4H-SiC [P63mc] (+3% uniaxial strain along [0001], other dimensions held) was studied in PBE, where its lowest optical phonon at the zone centre (negative if imaginary) equals 189.6 cm⁻¹, its mean electronic relative permittivity equals 7.240, its long-wavelength refractive index (mean over directions) equals 2.691 and its birefringence (extraordinary less ordinary index) equals 0.104. Experimentally, SiC (4-layer polytype, P63mc) has a size of the birefringence of 0.0543 (doped, at 584 nm, interference fringes in a prism). Experimentally, unstrained SiC (4-layer polytype, P63mc) has an electronic permittivity of 6.56 (in the basal plane, long-wavelength limit of Cauchy fit to measured indices). Experimentally, unstrained SiC (4H, P63mc) has a refractive index of 2.6.
tetragonal PbTiO3 [P4mm] (-1.6% uniaxial strain along [110]) was studied in r²SCAN, where its lowest optical phonon at the zone centre (negative if imaginary) equals 98.07 cm⁻¹.
fluorite MgF2 [Fm-3m] was studied in PBEsol, where its lowest optical phonon at the zone centre (negative if imaginary) equals 252.8 cm⁻¹.
MgLi [P-6m2, hexagonal] (-0.75% biaxial strain in the (10-10) plane) was studied in MEAM (force field), where its lowest optical phonon at the zone centre (negative if imaginary) equals 93.10 cm⁻¹.
A two-dimensional (2D) nanosheet of RuOCl₂ was studied in PET-MAD-S 1.6 (machine-learned potential), where its lowest optical phonon at the zone centre (negative if imaginary) equals 134.3 cm⁻¹.
CuNi₂Co₂ [R3m, rhombohedral] was studied in EAM (force field), where its lowest optical phonon at the zone centre (negative if imaginary) equals 78.67 cm⁻¹.
ZrBeSi [P63/mmc] was studied in PBEsol, where its lowest optical phonon at the zone centre (negative if imaginary) equals 188.3 cm⁻¹.
Sc₃GaIn₄N₈ [P3m1, trigonal] was studied in PET-OMAD-S (machine-learned potential), where its lowest optical phonon at the zone centre (negative if imaginary) equals 40.21 cm⁻¹.